Computed values

With GGA-PBEsol, we obtain for orthorhombic CuCo3Nb2 (Ama2) a bulk elastic modulus of 233 GPa. Calculations on monoclinic InHg2Se (C2/m) with PET-MAD-S 1.6+D3(BJ) (machine-learned potential) yield a bulk elastic modulus of 22 GPa. Calculations on monoclinic Ga2Ni4Nd2Ca (C2/m) with MACE-MPA-0 (machine-learned potential) yield a bulk elastic modulus of 76 GPa. With PET-OMat-S (machine-learned potential), we obtain for tetragonal CoWGe2Si2 (P4/mmm) a bulk elastic modulus of 162 GPa. With PET-MAD-S 1.6 (machine-learned potential), we obtain for tetragonal Cu2LaP2 (P4/nmm) a bulk elastic modulus of 96 GPa. With MACE-MPA-0 (machine-learned potential), we obtain for monoclinic RhRb4O4 (C2/m) a bulk elastic modulus of 27 GPa. Calculations on tetragonal AlCu2Sc3 (P4/mmm) with PET-OMat-S (machine-learned potential) yield a bulk elastic modulus of 83 GPa. With PET-OMAD-S (machine-learned potential), we obtain for monoclinic ordered ZnSn0.25Si0.25Ge0.5P2 (Cm) a bulk elastic modulus of 74 GPa. With SevenNet-l3i5 (machine-learned potential), we obtain for CdCa4O5 (C2/m) a bulk elastic modulus of 105 GPa. With GGA-PBEsol, we obtain for hexagonal CdRe3Ge2 (P6/mmm) a bulk elastic modulus of 198 GPa. With GGA-PBEsol, we obtain for orthorhombic Sn3In2Ni6Sb (Pmm2) a bulk elastic modulus of 125 GPa. Calculations on trigonal Pt2CoO6 (P-31m) with GGA-PBEsol yield a bulk elastic modulus of 151 GPa. With SevenNet-l3i5 (machine-learned potential), we obtain for orthorhombic Pb3MoO8 (Immm) a bulk elastic modulus of 88 GPa. Calculations on tetragonal PbSnBeMgAs4 (I-4) with GGA-PBEsol yield a bulk elastic modulus of 56 GPa. Calculations on CaEuPBr (P2/m) with MACE-MPA-0 (machine-learned potential) yield a bulk elastic modulus of 39 GPa. Calculations on BaSrTl4S4 (P2/m) with rVV10 yield a bulk elastic modulus of 30 GPa. Calculations on monoclinic Zr2HfMg3N6 (C2/m) with GGA-PBEsol yield a bulk elastic modulus of 191 GPa. Calculations on monoclinic YS2 (yttrium disulfide) (P2_1/c) with PET-MAD-S 1.6 (machine-learned potential) yield a bulk elastic modulus of 84 GPa. With PET-OMat-S (machine-learned potential), we obtain for orthorhombic ZrCo2Ge2 (Fmmm) a bulk elastic modulus of 157 GPa. Calculations on monoclinic ordered Hf0.8Zr0.2SSe (Cm) with MACE-MPA-0+D3(BJ) (machine-learned potential) yield a bulk elastic modulus of 36 GPa. With r²SCAN, we obtain for CrPt3 (P63/mmc) a bulk elastic modulus of 224 GPa. With GGA-PBEsol, we obtain for tetragonal GaIn6N7 (I-4m2) a bulk elastic modulus of 141 GPa. Calculations on monoclinic Nb2Ta2C5 (Cm) with PET-OMat-S (machine-learned potential) yield a bulk elastic modulus of 242 GPa. With r²SCAN, we obtain for monoclinic CdRbSbBr2Cl4 (C2) a bulk elastic modulus of 14 GPa. Calculations on Zn2Sn2BiAsSb2 (P1) with PET-OMAD-S (machine-learned potential) yield a bulk elastic modulus of 46 GPa. Calculations on Co3In2O8 (C2/m) with PET-OMat-S (machine-learned potential) yield a bulk elastic modulus of 165 GPa. With GGA-PBEsol, we obtain for monoclinic Bi2SnAu2 (P2_1/m) a bulk elastic modulus of 69 GPa. Calculations on CaZrV2O8 (I-4m2) with GGA-PBEsol yield a bulk elastic modulus of 144 GPa. With PET-OMat-S (machine-learned potential), we obtain for rhombohedral Co2Mn3Te6 (R-3) a bulk elastic modulus of 41 GPa. With MACE-MPA-0 (machine-learned potential), we obtain for tetragonal HfGeO4 (hafnium germanate) (P-42_1m) a bulk elastic modulus of 187 GPa. As measured, HfGeO4 (I41/a) has a bulk modulus of 242 GPa (high-pressure angle-dispersive powder X-ray diffraction). Calculations on monoclinic Nb2MgC (Cm) with HSE yield a bulk elastic modulus of 138 GPa. Calculations on monoclinic ordered InTe0.5S0.5 (Cm) with r2SCAN+D3(BJ) yield a bulk elastic modulus of 26 GPa.